Computed values

When a manganese-for-ruthenium substitution in B1 Ga2 Ru2 Y1 in P4/mmm (1 in 8) is calculated with PBEsol, the ΔE_sub is 0.57 eV. We ran optB88-vdW on N2 Ti1 W1 in P3m1 and found that its density of electronic states g(E) within roughly 0.4 eV on either side of the Fermi level is 0.590 states/eV per atom. We ran PBEsol on a carbon-for-nitrogen substitution in Ga1 Mn3 N1 in R-3m (1 in 7) and found that its a is 5.273 Å, its lattice parameter c is 6.456 Å, its ⟨d⟩ from the doped site to its 6 NNs is 1.882 Å and its relative change in mean atomic volume is 0.453 %. We ran MS1 on As14Au2Te19 in P1 (far pair) (remark: doubtful: it includes the strain energy of another functional's geometry) and found that its pair interaction energy E_int (negative values indicate attraction) is -0.554 eV. When body-centered cubic V is calculated with HSE12s, the density of electronic states g(E) within roughly 0.4 eV on either side of the Fermi level is 1.369 states/eV per atom. We ran rev-vdW-DF2 on a niobium-for-hafnium substitution (5-fold site) in Hf3 S4 Te2 in C2/m (1 in 9) and found that its ΔE_sub is 2.25 eV. We ran r²SCAN+rVV10 on a neutral missing selenium atom (next to 3 Mn and 1 V) in Mn2 Se3 V1 in Pm (24-atom cell, from the pure elements) (remark: doubtful: it includes the strain energy of another functional's geometry) and found that its energy of formation is 3.02 eV. We ran HSE06 on the (100) surface of BaPdO3 in C2/m (14.6 Å film) and found that its electron affinity (EA) is 1.66 eV. When Ca1 O2 Sb2 Se3 Sr1 in Cm is calculated with PBEsol, the harmonic mean of the directional hole effective masses is 0.255 m0 and the median photon energy hν for optical transitions is 2.553 eV. Experimentally, undoped PbTe (rock salt, Fm-3m) has a band gap of 0.32 eV (300 K, earlier experiment). When a tantalum-for-lead substitution in rock-salt PbTe (1 in 16) is calculated with PBE0 (remark: doubtful), the calculated largest gap near EF is 0.927 eV and the calculated gap between the highest occupied and lowest unoccupied levels is 0.927 eV. When an aluminum-for-gallium substitution (5-fold site) in Ga6 Pu1 in P4/nbm (1 in 24) is calculated with LDA (remark: not the ground state), the density of electronic states g(E) within roughly 0.4 eV on either side of the Fermi level is 1.178 states/eV per atom, the spin polarization near the Fermi level is 74.35 %, the net spin magnetisation per cell is 21.64 Bohr magnetons and the maximum site-projected spin moment is 4.975 Bohr magnetons. When the neutral palladium self-interstitial in La2 Pd6 Sn1 in P-3 (27-atom cell) is calculated with r²SCAN (remark: doubtful: the average over energy may be far from the value at the Fermi level itself, and can even change the other way), the density of electronic states g(E) within roughly 0.4 eV on either side of the Fermi level is 0.466 states/eV per atom.